r²SCAN run on TlTiF5 (Imma) finished: atomic volume = 16.2 Å³/atom
r²SCAN run on orthorhombic MgNiP (Pnma, orthorhombic) finished: atomic volume = 13.4 Å³/atom
r²SCAN run on orthorhombic dinickel germanide, ISPIN = 1 finished: atomic volume = 11.6 Å³/atom
GGA-PBE run on orthorhombic TlAgSe (Pnma, orthorhombic) finished: atomic volume = 25.4 Å³/atom [measured: volume = 25.11 Å³/atom (diffraction)]